Simulation summary

[PBE] ScVAs2 (scandium vanadium arsenide) [R-3m, #166], +1.6% biaxial strain parallel to (0001), zero out-of-plane strain: net magnetic moment μ = 0.45 μ_B/atom
[rev-vdW-DF2] BAs [P63/mmc], -3% biaxial strain in the (0001) plane: a-axis length = 3.287 Å, cell length c = 7.317 Å, mass density = 4.158 g/cm^3, mean nearest-neighbour distance = 1.898 Å, shortest B–neighbor distance in the first coordination shell = 1.898 Å, distance from boron to the furthest atom in its first coordination sphere = 1.898 Å; vs measured: unstrained BAs (zincblende, F-43m): density 5.22 g/cm³ (300 K)
[PET-MAD-S 1.6 (machine-learned potential)] Sc5YN6 (scandium yttrium nitride) [C2/m, #12]: E_f = -2.15 eV per atom
[PBEsol] HZO (HfZrO4) [P-4m2, #115]: average volume per atom = 10.9 Å3/atom
[PBEsol] MoReSe4, sheet, +1% biaxial strain in its plane: density of states within about 0.2 eV of the Fermi energy = 0.457 states/eV per atom, energy relative to the unstrained structure = 2.115 meV/atom, avg. in-plane σ2D (tension > 0) = 1.098 N/m
[r2SCAN] rock-salt ThN [Fm-3m]: bulk modulus K = 186 GPa; vs measured: bulk modulus 175 GPa (NaCl-type, synchrotron XRD)
[PBEsol] PdAgCu2 [P4/mmm]: density of states within about 0.2 eV of the Fermi energy = 0.289 states/eV per atom, ⟨vF⟩ = 8.255 10⁵ m/s
[r2SCAN] TiMoN2 (titanium molybdenum nitride) [P-3m1, #164]: mass density = 7.253 g/cm^3, mean nearest-neighbour distance = 2.138 Å, a-axis length = 2.863 Å, cell length c = 5.542 Å, mean Ti-site bond distance (CN = 6) = 2.118 Å
[PBE] HgB2ZrO6 [R-3, #148]: electron effective mass m* = 0.84 m_e
[r2SCAN+D4] GaBNAs [P-6m2, #187]: average volume per atom = 17.5 Å3/atom
[PBE] Sr2MoO4 [I4/mmm], on the lattice of Sr2MnO4: density of states within about 0.4 eV of the Fermi energy = 0.288 states/eV per atom
[SCAN] CoSi2 [P-3m1], on the lattice of CoGe2: computed E_gap = 0.00 eV
[PET-OMat-S (machine-learned potential)] TiSi3C4 [P3m1] (remark: without LO-TO splitting): top zone-centre optical mode = 846 1/cm
[r2SCAN] TaNb2VC2 [Cm], +3.6% uniaxial strain along [100]: computed E_gap = 0.00 eV
[SevenNet-l3i5 (machine-learned potential)] NbAlN2 (niobium aluminum nitride) [P-6, #174]: average volume per atom = 11.0 Å3/atom
[BLYP] CaMn2Sb2 (calcium manganese antimonide) [P-3m1, #164], (0001) plane strained biaxially by -0.8%: average volume per atom = 27.0 Å3/atom
[PBEsol] ZrSi2O6 [C2, #5]: electron effective mass m* = 0.60 m_e
[r2SCAN+SOC] HfZrTi4N6 (hafnium zirconium titanium nitride) [C2/m, #12], +2.4% strain applied along the [001] axis: density of states within about 0.4 eV of the Fermi energy = 0.379 states/eV per atom
[MEAM (force field)] Co5Pd3 intermetallic [C2/m, #12], -4.5% strain applied along the [010] axis: energy relative to the unstrained structure = 23.11 meV/atom, σ (uniaxial, tension positive) = -13.81 GPa
[rev-vdW-DF2] In2B3N5 [Fmm2], at 1.5 GPa (remark: doubtful): directionally averaged hole effective mass (harmonic mean) = 1.065 m_e
[LDA] VBC [P-6m2, #187], (11-20) plane strained biaxially by +2.4%: density of states within about 0.2 eV of the Fermi energy = 0.616 states/eV per atom, ⟨vF⟩ = 4.003 10⁵ m/s, energy relative to the unstrained structure = 10.02 meV/atom, mean in-plane normal stress in the tension-positive convention = 9.578 GPa
[LDA] indium monosulfide (InS) [Fm-3m, #225]: bulk modulus K = 73 GPa
[r2SCAN+rVV10] TaVMoO8 (tantalum vanadium molybdenum oxide) [P1, #1] (remark: doubtful: the cell isn't fully relaxed): average volume per atom = 13.2 Å3/atom
[PBE+D3(BJ)] GeSSe [P3m1, #156]: lowest ω_opt(Γ) (< 0 if imaginary) = 144.0 1/cm
[GW (G₀W₀@PBE)] LiC (lithium carbide) [Immm, #71], (010) plane strained biaxially by +2%: computed E_gap = 5.42 eV
[AM05] lead iron tantalate (Pb2FeTaO6) [P4/mmm, #123] (remark: not the ground state): computed E_gap = 0.00 eV
[LDA] iron(II) oxide (FeO) [Fm-3m, #225], (001) plane strained biaxially by +2%: ⟨vF⟩ = 3.069 10⁵ m/s, largest local magnetic moment (spin contribution) = 3.401 μB, energy relative to the unstrained structure = 3.359 meV/atom, mean in-plane normal stress in the tension-positive convention = 3.603 GPa; vs measured: FeO (Fm-3m): ordered moment 4.03 μB (for Fe, for the composition Fe₀.₉₉O, at 8 K, by neutron diffraction, on a powder)
[MACE-MPA-0 (machine-learned potential)] LaPdBiSb (lanthanum palladium bismuth antimonide) [P4/nmm, #129], fixed LaAgBiSb cell (remark: without LO-TO splitting): top zone-centre optical mode = 127 1/cm
[optB88-vdW] hafnium titanate (HfTiO4) [P-42_1m, #113], +4.5% [100]/[001] shear strain: computed direct band gap = 2.412 eV
[PBE+D4] LiAgF3 (lithium silver fluoride) [R3c, #161]: computed E_gap = 0.00 eV
[GW (G₀W₀@PBE)] rubidium sulfide (Rb2S) [Fm-3m, #225], fixed K2S cell: computed E_gap = 3.80 eV
[PBEsol] Ga3As2Sb [P2/m, #10]: E_f = -0.01 eV per atom